| Formula | Symmetry | Case | Theory | Remark | Calculated Eg (direct) [eV] | experimental value |
|---|---|---|---|---|---|---|
| monoclinic Al2LiNaO4 | C2/m | +3.6% [001]/[010] shear strain | GW (G0W0@PBEsol) | - | 8.322 | - |
| tetragonal Ba2O6TiZr | P4/mmm | - | RPBE | - | 2.297 | - |
| trigonal ordered Ge0.5625Si0.4375 | P3m1 | - | HSE03 | doubtful: the step to a band edge, which was taken from another method's bands, may not hold here | 0.818 | - |
| trigonal AuCl3In2 | P-3m1 | - | DFT (PBEsol) | - | 1.144 | - |
| TlSe-type InTe2Tl | - | +4.5% [100]/[001] shear strain | DFT (PBE) | - | 0.753 | - |
| GaAl3Sb2As2 | Pm | - | WC | - | 0.275 | - |
| cubic CaO3Ti | - | +2% biaxial strain in (001), no Poisson relaxation | HSEsol | - | 3.702 | unstrained CaO3Ti (orthorhombic perovskite, Pnma): smallest direct gap 3.5 eV (Gamma-Gamma, approximate) |
| rhombohedral AlBiO3 | R3m | +2.4% biaxial strain in (0001), no Poisson relaxation | DFT (PBEsol) | - | 2.914 | - |
| monoclinic ordered Ga1.5Al0.5O3 | Cm | (001) in-plane biaxial strain of -1% | HSE06@PBE | - | 4.645 | Ga1.5Al0.5O3 (alloy, monoclinic beta, C2/m): band gap 5.15 eV (film, XPS energy loss onset) |
| β-GaN | - | (110) in-plane biaxial strain of -1.2% | GW (G0W0@PBE) | - | 2.981 | unstrained GaN (cubic, F-43m): band gap 3.3 eV |
| orthorhombic HfO6Pb2Ti | Pmm2 | (001) in-plane biaxial strain of +2.4% | hybrid DFT (HSE06) | - | 3.649 | - |
| KAlZr2O6 | Amm2 | started as Amm2 | TPSS | - | 3.933 | - |